Computed values

We ran SevenNet-0 (machine-learned potential) on Rh4Ni3 in #8 and found that its V/N is 13.0 Å³ per atom.
Experiment gives NbI5 (P-1) a volume of 37.95 Å³/atom (diffraction). We ran PET-OMat-S+D3(BJ) (machine-learned potential) on NbI5 in #2 and found that its V/N is 37.3 Å³ per atom.
We ran rSCAN on InHBr2 in #140 and found that its calculated smallest valence-to-conduction band gap at the same k-point is 1.925 eV.
When FeNi5 in #123 is calculated with HSEsol, the calculated energy band gap is 0.00 eV.
We ran r2SCAN on VGe in #198 and found that its mean density of states in a window of roughly ±0.2 eV centred on EF is 0.489 states/eV per atom, its G_Hill is 78.76 GPa, its Young's modulus (Voigt–Reuss–Hill average) is 204.4 GPa, its C11 is 287.4 GPa, its C12 is 108.5 GPa and its C44 is 72.36 GPa.
We ran PBEsol on La2Pd4Pt2Al in #12 and found that its V/N is 18.5 Å³ per atom.
We ran r2SCAN on Ru7Co in #225 and found that its V/N is 13.2 Å³ per atom.
We ran HSE06 on PrRhNiSnSb in #129 and found that its mean density of states in a window of roughly ±0.2 eV centred on EF is 0.304 states/eV per atom, its spin polarization near the Fermi level is 3.83 % and its largest local spin magnetic moment μ_spin is 1.940 Bohr magnetons.
When TiIrRhGa in #119 is calculated with LDA, the mean density of states in a window of roughly ±0.2 eV centred on EF is 0.272 states/eV per atom and the average electron speed at the Fermi level is 6.545 10⁵ m/s.
When GaAlSe2 in #187 (biaxially strained by -1% in the (0001) plane) is calculated with rev-vdW-DF2, the V/N is 24.7 Å³ per atom.
When In3Al2Sb5 in #12 is calculated with PBEsol, the V/N is 25.7 Å³ per atom.
We ran HSE06 on MgCd4Zn3Se8 in P3m1 (on the lattice of MgCd4Zn3S8) and found that its calculated energy band gap is 1.98 eV.
We ran rev-vdW-DF2 on VPtS3Se in P3m1 (spins alternating (0001) planes) and found that its V/N is 19.0 Å³ per atom.
In experiments on unstrained Mn3P (I-4), a = 9.181, c = 4.568 Å (Guinier X-ray powder diffraction) and the density is 6.7 g/cm³. When Mn3P in I-4 (+1.6% uniaxial strain along [001]) is calculated with PBEsol, the cell length a is 8.740 Å, the c is 4.436 Å, the mass density is 7.675 g/cm^3, the mean nearest-neighbor separation is 2.243 Å, the minimum distance from Mn to its nearest neighbors is 2.216 Å and the maximum first-shell Mn–neighbour separation r_max is 2.807 Å.
We ran r2SCAN on CmSe2 in #225 and found that its calculated energy band gap is 0.00 eV.
We ran r2SCAN on TaTiPtAl3 in #164 (P-3m1 ordering, 62% unlike pairs) and found that its mass density is 9.047 g/cm^3, its mean nearest-neighbor separation is 2.632 Å, its cell length a is 5.158 Å and its c is 16.09 Å.
When NbW4V5 in #123 is calculated with PBEsol, the G_Hill is 58.66 GPa, the Young's modulus (Voigt–Reuss–Hill average) is 162.9 GPa, the C11 is 373.8 GPa, the C12 is 182.7 GPa, the C13 is 179.4 GPa and the C33 is 366.9 GPa.
We ran PBEsol on Ca2ZrS2Se2 in #139 and found that its mean density of states in a window of roughly ±0.2 eV centred on EF is 0.111 states/eV per atom.
When V2Pt2S6TeSe in #8 is calculated with mTASK, the total magnetic moment per atom is 0.19 μ_B/atom.
We ran PBEsol on RhAl in #198 (lattice fixed to that of PdAl) and found that its longitudinal acoustic velocity (polycrystalline average) is 5.862 km/s, its speed of sound (shear waves, polycrystal) is 3.186 km/s and its θD^el is 436.4 K.
We ran LDA on InGa3As2P2 in Pmm2 and found that its calculated energy band gap is 0.45 eV.
When Ag2SnS2Te in #36 is calculated with TASK, the calculated energy band gap is 1.07 eV.
When ScPtAuCu in Pmmm (+1.5% biaxial strain in the (001) plane) is calculated with MS1, the V/N is 15.8 Å³ per atom.
When Nb8Ni in #69 (at 4 GPa) is calculated with HSE06, the mean density of states in a window of roughly ±0.2 eV centred on EF is 0.769 states/eV per atom.